Calculations on B1 Li1 S2 in R3m with MACE-MPA-0 (machine-learned potential) (remark: without LO-TO splitting) yield a highest-frequency Γ mode without LO–TO splitting of 773 1/cm. Calculations on Cd3 Se2 Te1 in P3m1 (+3% biaxial strain in the (0001) plane) with r2SCAN meta-GGA (remark: without LO-TO splitting) yield a highest-frequency Γ mode without LO–TO splitting of 184 1/cm. Calculations on Ag1 Au1 Ni2 in P2/m with EAM (force field) (remark: without LO-TO splitting) yield a highest-frequency Γ mode without LO–TO splitting of 231 1/cm. In the lab, HgTe (zinc blende, F-43m) shows a highest zone-centre phonon of 116 cm⁻¹ (film, 1.5 K, resonant Raman scattering). Calculations on zinc-blende HgTe (on the lattice of CdTe) with CHGNet 0.3.0 (machine-learned potential) (remark: without LO-TO splitting) yield a highest-frequency Γ mode without LO–TO splitting of 66 1/cm. With PET-OMAD-S+D3(BJ) (machine-learned potential), we obtain for GaAlAsSb in R3m (on the lattice of GaAlPSb) (remark: without LO-TO splitting) a highest-frequency Γ mode without LO–TO splitting of 367 1/cm. With PET-OMAD-S (machine-learned potential), we obtain for ScBN2 in R3m (remark: without LO-TO splitting) a highest-frequency Γ mode without LO–TO splitting of 936 1/cm. Calculations on Al1 Cd1 In1 O4 in R3m with GGA-PBEsol (remark: without LO-TO splitting) yield a highest-frequency Γ mode without LO–TO splitting of 672 1/cm. When GaP (F-43m) is measured, the highest zone-centre phonon is 364.2 cm⁻¹ (far-infrared ellipsometry). Calculations on zinc-blende GaP in F-43m with r2SCAN meta-GGA (remark: without LO-TO splitting) yield a highest-frequency Γ mode without LO–TO splitting of 361 1/cm. With MACE-MPA-0 (machine-learned potential), we obtain for Co1 Fe2 Pd1 in Amm2 (remark: without LO-TO splitting) a highest-frequency Γ mode without LO–TO splitting of 212 1/cm. With r2SCAN meta-GGA, we obtain for Na2 O2 Pt1 in Immm (+1.5% uniaxial strain along [001]) (remark: without LO-TO splitting) a highest-frequency Γ mode without LO–TO splitting of 552 1/cm. In experiments on PbS (Fm-3m), the highest zone-centre phonon is 65.04 cm⁻¹ (300 K, zone-centre TO phonon). Calculations on galena (PbS) in Fm-3m with r2SCAN meta-GGA (remark: without LO-TO splitting) yield a highest-frequency Γ mode without LO–TO splitting of 42 1/cm. With rev-vdW-DF2, we obtain for 1T-TiSe₂ (+2% biaxial strain in the (0001) plane) (remark: without LO-TO splitting) a highest-frequency Γ mode without LO–TO splitting of 284 1/cm. With PBE+D3(BJ), we obtain for P2Se3 in P21/c (remark: without LO-TO splitting) a highest-frequency Γ mode without LO–TO splitting of 383 1/cm. With PET-OMat-S (machine-learned potential), we obtain for Cd2 S2 Se1 Zn1 in I-4m2 (remark: without LO-TO splitting) a highest-frequency Γ mode without LO–TO splitting of 281 1/cm. With SevenNet-l3i5 (machine-learned potential), we obtain for HfVN2 in P4/mmm (remark: without LO-TO splitting) a highest-frequency Γ mode without LO–TO splitting of 406 1/cm. With GGA-PBEsol, we obtain for a 2D sheet of S1 Se1 W1 (remark: without LO-TO splitting) a highest-frequency Γ mode without LO–TO splitting of 419 1/cm. Calculations on Cd1 K1 Sb1 in P4/nmm (-3% biaxial strain in the (001) plane, other dimensions held) with PET-MAD-S 1.6 (machine-learned potential) (remark: without LO-TO splitting) yield a highest-frequency Γ mode without LO–TO splitting of 152 1/cm. With PET-OMAD-S (machine-learned potential), we obtain for ordered Ba₀.₅Sr₀.₅HfS₃ in P-6m2 (remark: without LO-TO splitting) a highest-frequency Γ mode without LO–TO splitting of 366 1/cm. With DFT-LDA, we obtain for ordered Hf₀.₅Ti₀.₅C in Cmmm (remark: without LO-TO splitting) a highest-frequency Γ mode without LO–TO splitting of 686 1/cm. With GGA-PBEsol, we obtain for Br1 Cd1 S2 Sb1 in C2/m (+3% uniaxial strain along [100], other dimensions held) (remark: without LO-TO splitting) a highest-frequency Γ mode without LO–TO splitting of 312 1/cm. With GGA-PBEsol, we obtain for ordered Al₀.₇₅Ga₀.₂₅P in Cm (+3.6% uniaxial strain along [010], other dimensions held) (remark: without LO-TO splitting) a highest-frequency Γ mode without LO–TO splitting of 416 1/cm. Calculations on As1 Bi1 O4 in I-4 with GGA-PBEsol (remark: without LO-TO splitting) yield a highest-frequency Γ mode without LO–TO splitting of 814 1/cm. When ZnSb (Pbca) is measured, the highest zone-centre phonon is 195 cm⁻¹ (orthorhombic, single crystal, infrared reflectivity). With r2SCAN meta-GGA, we obtain for orthorhombic ZnSb (remark: without LO-TO splitting) a highest-frequency Γ mode without LO–TO splitting of 196 1/cm. Calculations on ordered Ga₀.₂₅Al₀.₇₅N in P3m1 (-1.5% biaxial strain in the (0001) plane) with GGA-PBEsol (remark: without LO-TO splitting) yield a highest-frequency Γ mode without LO–TO splitting of 823 1/cm. With GGA-PBEsol, we obtain for Ag1 La1 O2 in R-3m (on the lattice of NaLaO2) (remark: without LO-TO splitting) a highest-frequency Γ mode without LO–TO splitting of 399 1/cm. With SevenNet-l3i5+D3(BJ) (machine-learned potential), we obtain for MgCd2HgS4 in Cm (remark: without LO-TO splitting) a highest-frequency Γ mode without LO–TO splitting of 329 1/cm. With DFT-LDA, we obtain for Ca1 Cd1 O2 in P4/mmm (+3.6% biaxial strain in the (001) plane, other dimensions held) (remark: without LO-TO splitting) a highest-frequency Γ mode without LO–TO splitting of 407 1/cm. With SevenNet-l3i5 (machine-learned potential), we obtain for Nb2WCN2 in Pm (remark: without LO-TO splitting) a highest-frequency Γ mode without LO–TO splitting of 699 1/cm. With GGA-PBE, we obtain for Sr2CP2Cl2 in C2/m (-3% biaxial strain in the (001) plane) (remark: without LO-TO splitting) a highest-frequency Γ mode without LO–TO splitting of 1288 1/cm. In the lab, unstrained CdO (rocksalt, Fm-3m) shows a highest zone-centre phonon of 262 cm⁻¹ (infrared measurements). Calculations on zinc-blende CdO (-1% biaxial strain in the (110) plane) with GGA-PBEsol (remark: without LO-TO splitting) yield a highest-frequency Γ mode without LO–TO splitting of 349 1/cm. Calculations on delafossite CuScO₂ in R-3m with PET-OMat-S (machine-learned potential) (remark: without LO-TO splitting) yield a highest-frequency Γ mode without LO–TO splitting of 670 1/cm. Calculations on ordered Sn₀.₂₅Ge₀.₂₅Si₀.₅S₂ in Pmmm with MACE-MPA-0 (machine-learned potential) (remark: without LO-TO splitting) yield a highest-frequency Γ mode without LO–TO splitting of 360 1/cm.